Cs2Sn2Cl3Br3 (P-4m2) | DFT-PBE | volume: 38.6 Å³ per atom
Cu2InAlS4 (I-4), +2% biaxial strain in the (001) plane | PBE+D3(BJ) | volume: 20.0 Å³ per atom
GaAl2B3N6 (P3m1) | MACE-MPA-0 (machine-learned potential) | volume: 8.4 Å³ per atom
Ba2VSi2O8 (P4bm) | PBE+U | volume: 15.1 Å³ per atom [observed: volume = 14.53 Å³/atom (diffraction)]
GeSi4 (R-3m) | optB88-vdW | volume: 21.0 Å³ per atom
titanium(III) nitride, +2% biaxial strain in the (001) plane | DFT (LDA) | volume: 9.4 Å³ per atom [observed: unstrained TiN (Fm-3m): volume = 9.49 Å³/atom (diffraction)]
Nb2O2F3 (C2/c) | DFT-PBEsol | volume: 12.8 Å³ per atom [observed: volume = 12.79 Å³/atom (296 K, diffraction)]
FeRuCo2Ni2 (Pm), +1% uniaxial strain along [010] | DFT-PBE | volume: 11.6 Å³ per atom
Ba2ZrTiO6 (Fm-3m), at 20 GPa | rigid-ion Morse (force field) | volume: 12.5 Å³ per atom
2H-copper aluminum dioxide (P6_3/mmc), +1.2% biaxial strain in the (0001) plane | rigid-ion Morse (force field) | volume: 10.1 Å³ per atom [observed: unstrained CuAlO2 (P63/mmc): volume = 9.99 Å³/atom (diffraction)]
CdHgSSe (R3m) | LAK | volume: 29.0 Å³ per atom
Co4Ni4Si3Ge (Pm), -1% uniaxial strain along [010] | GFN1-xTB (tight binding) | volume: 11.3 Å³ per atom
TiMoSi4 (Amm2) | DFT (r2SCAN) | volume: 14.1 Å³ per atom
GaAlP2 (P3m1) | PBE+D3 | volume: 20.8 Å³ per atom
TaNbCN (Cm), -2.4% uniaxial strain along [010] | MACE-MPA-0 (machine-learned potential) | volume: 10.9 Å³ per atom
Ag2PbGeTe4 (Ama2), -2.4% biaxial strain in the (001) plane | PET-OMat-S (machine-learned potential) | volume: 31.8 Å³ per atom
TaMoC2 (R-3m) | DFT (LDA) | volume: 10.3 Å³ per atom
Al4PAs3 (Amm2) | PBEsol+D3(BJ) | volume: 21.7 Å³ per atom
B2 IrAl (Pm-3m) | rSCAN | volume: 13.4 Å³ per atom
Fe7Co (P2/m), -2% uniaxial strain along [010] | DFT-PBEsol | volume: 10.8 Å³ per atom
GaAlAsSb (Pmm2) | DFT-PBEsol | volume: 25.8 Å³ per atom
InNbS4 (Cmmm), at 6 GPa | DFT-PBEsol | volume: 20.7 Å³ per atom
In2Al3NP4 (R3m), at 2 GPa | DFT (LDA) | volume: 19.4 Å³ per atom
Ta2S5 (Cmmm), at 3 GPa | DFT (LDA) | volume: 22.3 Å³ per atom